With DFT-PBEsol, we obtain for As substituting for Te in a sheet of MoTe2 (12.5% As) (remark: doubtful) a work function of 5.10 eV. Calculations on the NiFe(100) surface in C2/m, No. 12 (4.1 Å film) with DFT-r2SCAN yield a work function of 4.70 eV. Calculations on the CsVAs2Te7(100) surface in C2, No. 5 (15.9 Å film) with AM05 yield a work function of 4.43 eV. Calculations on a 2D sheet of NbMoSe4 in Pmmn, No. 59 (4 layers) with vdW-DF2 yield a work function of 5.89 eV. With DFT-r2SCAN, we obtain for the Ru(0001) surface (10.6 Å film) a work function of 4.96 eV. In the lab, the (0001) surface of Ru (P63/mmc) shows a work function of 5.51 eV ((0001) face). Calculations on a (11-20) surface slab of TlPb (about 10 Å thick ({110} on the underlying cubic axes)) with DFT-PBEsol yield a work function of 3.78 eV. Calculations on the FeCoB(110) surface in Fmmm, No. 69 (7.1 Å film) with DFT (LDA) yield a work function of 4.62 eV. Calculations on the (001) surface of MgCuO2 in I41/amd (9.1 Å film) with PW91 yield a work function of 4.47 eV. With DFT-PBEsol, we obtain for the (100) surface of Ni2Si in Pnma (4.9 Å film) a work function of 4.88 eV. When Ni2Si (Pnma) is measured, the work function is 4.94 eV. With DFT-r2SCAN, we obtain for the δ-Pd2Al3(0001) surface in P-3m1, No. 164 (20.9 Å film) a work function of 4.31 eV. Calculations on a (111) surface slab of La3Mg (about 9 Å thick) with DFT-PBEsol yield a work function of 3.10 eV. Calculations on the MnSiSb2(11-20) surface in P3m1, No. 156 (5.9 Å film) with DFT (LDA) yield a work function of 4.69 eV. Calculations on the Cr3B4(100) surface in Immm, No. 71 (7.3 Å film) with r²SCAN+rVV10 (remark: doubtful) yield a work function of 4.80 eV. Measurements on Cr3B4 (Immm) find a work function of 3.14 eV (298 K). Calculations on the Ti3Nb(100) surface in I4/mmm, No. 139 (4.0 Å film) with DFT-PBE yield a work function of 4.11 eV. With DFT-HSE06, we obtain for the NbAs2(100) surface in C2/m, No. 12 (16.4 Å film) a work function of 4.76 eV. Calculations on the B31 NiSi(001) surface (5.5 Å film) with RPBE yield a work function of 4.16 eV. As measured, NiSi (Pnma) has a work function of 4.82 eV. Calculations on the MnRhP4(110) surface in P2/m, No. 10 (7.3 Å film) with PBE+rVV10L (remark: doubtful) yield a work function of 5.03 eV. Calculations on the (010) surface of TaWN2 in Pmc21 (17.5 Å film) with PW91 yield a work function of 4.40 eV. Calculations on the point defect As_Se in a sheet of NbSe2 (under -0.75% of biaxial strain in its plane, 12.5% As) with DFT-PBEsol (remark: doubtful) yield a work function of 5.49 eV. Calculations on the WIrO4(100) surface in Cmmm, No. 65 (9.8 Å film) with DFT-PBE yield a work function of 5.36 eV. With DFT-PBEsol, we obtain for the ordered Sc0.5In0.5N(010) surface in C2/m, No. 12 (8.1 Å film) a work function of 4.26 eV. With DFT (LDA), we obtain for the (001) surface of CdO in Fm-3m (4.7 Å film) (remark: doubtful) a work function of 5.33 eV. Calculations on the point defect I_Se (next to 2 Sn and 1 Ti) in a sheet of ZrTiSnSe6 (8.33% I) with DFT-PBEsol (remark: doubtful) yield a work function of 5.41 eV. Calculations on the ordered W0.5Mo0.5(100) surface in Cmmm, No. 65 (9.4 Å film) with DFT-PBEsol yield a work function of 4.13 eV.